First-principles data

| Compound | Space group | System | Functional | Remark | Result | lab value |
|---|---|---|---|---|---|---|
| C3H6N8 | P-1 | at 3 GPa | PET-OMat-S+D3(BJ) (machine-learned potential) | - | volume 8 Å3/atom | C3H6N8 (P-1) at ambient pressure: volume 8.57 Å³/atom (150 K, diffraction) |
| TaW2S2Se4 | P3m1 | - | rev-vdW-DF2 | - | mean density of states in a window of roughly ±0.2 eV centred on EF 0.442 states/eV per atom | - |
| Fe5Ni6Al | Immm | uniaxial strain ∥ [001]: +1.5% | BEEF-vdW | - | mean density of states in a window of roughly ±0.4 eV centred on EF 0.745 states/eV per atom; spin polarization P close to the Fermi level -44.13 %; maximum spin magnetic moment on a single atom 2.655 μ_B | - |
| Ge3SnC6 | R3m | - | revTPSS | doubtful: it includes the strain energy of another functional's geometry | ΔHf 0.8 eV per atom | - |
| La2FeTe | R-3m | in the La2GaTe lattice | SevenNet-l3i5 (machine-learned potential) | doubtful: it relaxed to a cell whose proportions differ from the given one's by over 8% | modulus of rigidity (Hill average) 8.13 GPa; modulus of elasticity (Hill average) 21.49 GPa; second-order elastic constant C11 29.66 GPa; second-order elastic constant C12 17.46 GPa; second-order elastic constant C13 11.28 GPa; second-order elastic constant C33 41.87 GPa | - |
| NaCl (common salt) | - | +0.75% (110) biaxial strain | DFT-r2SCAN | - | volume 22 Å3/atom | unstrained NaCl (Fm-3m): volume 22.19 Å³/atom (diffraction) |
| ZrCoGe2 | P4/nmm | - | DFT-PBEsol | without LO-TO splitting | highest-frequency Γ mode without LO–TO splitting 312 1/cm | - |
| Si3NbHf2N6 | P3m1 | - | DFT-PBEsol | - | volume 9 Å3/atom | - |
| In3B3PSb5 | Pmm2 | - | DFT-PBEsol | - | calculated density 6.788 g cm⁻³; avg. NN distance rNN 2.479 Å; cell length a 5.047 Å; b-axis lattice constant 5.088 Å; cell length c 9.686 Å; avg. 1NN shell distance (B site) 2.719 Å | - |
| TaW2BC | Pmc21 | - | DFT (LDA) | doubtful: it includes the strain energy of another functional's geometry | ΔHf 0.0 eV per atom | - |
| Pd6AuCu | P4/mmm | uniaxial strain ∥ [001]: +2.4% | DFT (LDA) | - | mean density of states in a window of roughly ±0.2 eV centred on EF 1.070 states/eV per atom | - |
| Ag2CuGeSe4 | I-4 | - | DFT-PBEsol | - | volume 23 Å3/atom | - |